Calculated properties

With BEEF-vdW, we obtain for LaPd2Pt2Ag in Imm2 a computed energy band gap of 0.00 eV.
Calculations on ordered BeS₀.₂Te₀.₈ in Imm2 with revPBE0 yield a computed energy band gap of 3.09 eV.
Calculations on the W-V-Ir compound WVIr₂ in P4/mmm with optB86b-vdW yield a computed energy band gap of 0.00 eV.
Calculations on BaWO4 in P21/m with DFT-LDA yield a computed energy band gap of 2.47 eV.
Calculations on Al6Si5 in R-3c (on the lattice of Al6Ge5) with GW (G0W0 from r²SCAN) yield a computed energy band gap of 0.87 eV.
With PBEsol+DMFT, we obtain for the magnesium vanadium iodide MgVI₄ in R-3m a computed energy band gap of 2.50 eV.
Calculations on the lanthanum oxide LaO₂ in Amm2 with hybrid DFT (HSE06) yield a computed energy band gap of 4.28 eV.
With DFT-LDA, we obtain for nickel disulfide in Pnnm a computed energy band gap of 0.00 eV. Measurements on NiS2 (cubic pyrite, Pa-3) find a band gap of 0.3 eV (300 K, optical studies).
With OFR2, we obtain for the Sc-Pd-Ni compound Sc₃Pd₂Ni in P4/mmm a computed energy band gap of 0.00 eV.
With PBEsol+DMFT, we obtain for PdAuNiSn2 in P3m1 (-0.5% biaxial strain in the (10-10) plane) a computed energy band gap of 0.00 eV.
Calculations on Sr₄LiB₃N₆ in Im-3m with SOGGA11-X yield a computed energy band gap of 5.03 eV.
Calculations on the Ti-Ta-Ni-Al compound TiTaNi₂Al₄ in Pmm2 (-2% uniaxial strain along [001]) with DFT (PBEsol) yield a computed energy band gap of 0.00 eV.
With HISS, we obtain for the indium gallium arsenide InGa₆As₇ in I-4m2 a computed energy band gap of 1.50 eV.
Calculations on the zinc gallium silicide Zn₄GaSi in Pmmm (on the lattice of Zn4GaAl) with hybrid DFT (HSE06) yield a computed energy band gap of 0.00 eV.
With DFT (PBEsol), we obtain for the copper mercury indium telluride CuHgInTe₃ in Cm a computed energy band gap of 0.00 eV.
Calculations on Sn₂CdBeSbAs₃ in Cm with hybrid DFT (HSE06) (remark: doubtful: the gap is so narrow that the bands may be crossed or inverted) yield a computed energy band gap of 0.13 eV.